DFT results

monoclinic CsRbIn₂Te₄ in C2, No. 5, As_Te (site 2 of 2), 1 out of 16 / r2SCAN+D3(BJ)-ATM / total magnetization of the cell 1 Bohr magnetons / max. atomic spin moment ms 0.386 Bohr magnetons
orthorhombic PbCaO₂(100) surface in Pmma, No. 51, thickness t = 9.8 Å / LAK / ionization potential (IP) 3.5 eV
MgTe, (10-10) film, about 12 Å thick / DFT-PBE / unit-cell edge length a 4.607 angstrom / lattice constant b 7.499 angstrom / mean distance to the closest neighbouring atom 2.762 angstrom / height difference Δz between the highest and lowest atoms 9.808 angstrom
MgCdSe2O8 in C2/m / MACE-MPA-0 (machine-learned potential) / incompressibility 53 GPa
orthorhombic GeMgSSe in Pmm2, No. 25 / DFT-PBE / unit-cell edge length a 3.849 angstrom / lattice constant b 5.515 angstrom / lattice parameter c 3.912 angstrom
wurtzite aluminum monophosphide(11-20) surface in P6₃mc, No. 186, thickness t = 9.7 Å / optB86b-vdW (remark: doubtful: it includes the strain energy of another functional's geometry) / surface formation energy 1.0 J m-2
Sn2Si3Ge5 in C2, C substituting for Ge (site 2 of 3), 6.67% C / DFT-r2SCAN / unit-cell edge length a 12.71 angstrom / lattice constant b 5.693 angstrom / lattice parameter c 8.943 angstrom / mean distance between the dopant and its 4 nearest neighbours 2.132 angstrom / relative change in mean atomic volume -4.094 %
α-NiS in P63/mmc, Cu substituting for Ni, 16.7% Cu / DFT-PBE / density of states within about 0.4 eV of the Fermi energy 0.680 states/eV per atom
orthorhombic PtPdAuIn in Pmm2, No. 25 / vdW-DF2 (remark: doubtful: it relaxed to a cell whose proportions differ from the given one's by over 8%) / cell volume per atom 20 Å³ per atom
MgAg2Cd in Fm-3m, neutral Cd-on-Ag antisite, 32-atom cell, from the pure elements / PET-OMAD-S (machine-learned potential) / formation energy E_f 0.2 eV
orthorhombic palladium monosilicide(010) surface, thickness t = 5.2 Å / DFT-PBEsol / density of states within about 0.2 eV of the Fermi energy 0.399 states/eV per atom
zinc-blende InSb in F-43m / optB88-vdW (remark: doubtful: the k-mesh, or the interpolation on it, may be too coarse) / Hill-averaged shear modulus GH 14.30 GPa / Hill-averaged Young's modulus 38.15 GPa / elastic tensor component C11 52.05 GPa / elastic tensor component C12 31.45 GPa / elastic tensor component C44 17.81 GPa / νH 0.334 [experiment: shear modulus 22.1 GPa (isotropic average of measured elastic constants), Young's modulus 61.9 GPa (zincblende, isotropic polycrystal average), C11 69.18 GPa (single crystal, 0 K, ultrasonic pulses), C12 36.7 GPa (ZnS type, single crystal, adiabatic), C44 30.2 GPa (single crystal, 300 K), Poisson's ratio 0.27 (sphalerite)]
monoclinic AlB₅N₆ in Cm, No. 8, V_B× (site 5 of 5), 36-atom supercell / DFT (LDA) (remark: doubtful: the moment doesn't fit the electron count, so bands are partly filled on this k-mesh) / total magnetization of the cell 1.349 Bohr magnetons / max. atomic spin moment ms 0.517 Bohr magnetons
monoclinic Ge₃Si₃N₈ in Pm, No. 6 / DFT-PBEsol / calculated VBM–CBM gap 3.2 eV
tetragonal NbMo(110) surface in I4₁/amd, No. 141, thickness t = 4.5 Å / optB88-vdW (remark: doubtful: it includes the strain energy of another functional's geometry) / surface formation energy 2.7 J m-2
monoclinic FePtSi₂(001) surface in P2₁, No. 4, thickness t = 9.3 Å / DFT-PBE (remark: doubtful) / electron work function 5.0 eV
MoSTe in P-3m1, sheet, 3 layers / optB88-vdW (remark: doubtful: the gap is so narrow that the bands may be crossed or inverted) / calculated lowest direct bandgap 1.353 eV
Si3Se2O4 in C2, Sb substituting for Si (4-fold site), 1 in 9 / DFT-PBEsol (remark: doubtful) / total magnetization of the cell 0.333 Bohr magnetons / max. atomic spin moment ms 0.061 Bohr magnetons
NiAl in R-3m, Pd substituting for Ni, under +1.6% of biaxial strain in the (0001) plane ({111} on the underlying cubic axes), 1 in 16 / SevenNet-l3i5 (machine-learned potential) / energy of substitution -0.3 eV
cubic Ba₂ZrTiO₆ in Fm-3m, No. 225, Ti_Zr×, vs. pure elements, 40 atoms/cell / PET-OMat-S+D3(BJ) (machine-learned potential) / formation energy E_f 1.1 eV
α-germanium(II) telluride / DFT-r2SCAN / unit-cell edge length a 4.187 angstrom / lattice parameter c 11.03 angstrom [experiment: a = 4.156, c = 10.663 Å (rhombohedral, hexagonal axes)]
1T-PtSe2 in P-3m1, sheet, 3 layers / LDA (VWN) (remark: doubtful) / density of states within about 0.2 eV of the Fermi energy 0.190 states/eV per atom
trigonal PbBrI in P3m1, No. 156 / rev-vdW-DF2 / cell volume per atom 39 Å³ per atom
NaCl-type yttrium monoselenide, P_Se, 25% P-doped / DFT-r2SCAN (remark: doubtful) / density of states within about 0.4 eV of the Fermi energy 0.411 states/eV per atom